DFT results

Nb₄Sc₃MgBa₈O₂₄ (No. 221) / DFT (r2SCAN) / mean atomic volume 13.9 Å³/atom
CaY3CuAu3Si4 (C2/m) / DFT (r2SCAN) / mean atomic volume 20.4 Å³/atom
lanthanum palladium thorium telluride La₄Pd₂ThTe₈ (No. 4) / r2SCAN+rVV10 / mean atomic volume 31.2 Å³/atom
Sn₁₂Ge₁₁TeO₄₈ (No. 10) / B3LYP / mean atomic volume 11.1 Å³/atom
Hg₃As₂Se₆ (No. 217) / r2SCAN+rVV10 / mean atomic volume 30.1 Å³/atom
Li7CuSi4O12 (P1) / DFT (r2SCAN) / mean atomic volume 10.0 Å³/atom
SrAl₂O₄ (strontium aluminate) (No. 62) / DFT (r2SCAN) / mean atomic volume 10.1 Å³/atom [measured: SrAl2O4 (P21): volume 13.71 Å³/atom (diffraction)]
HeSc₂Hf₃N₆ (No. 12) / DFT (r2SCAN) / mean atomic volume 11.7 Å³/atom